Crystal; Space group; System; Method; Theoretical Eg^dir [eV]; experiment
perovskite MgGeO3; Pnma; (100) surface, 7.7 Å film; PBEsol; 2.077; bulk MgGeO3 (Pbca): optical gap 5.68 eV (polycrystal, 295 K, diffuse reflectance)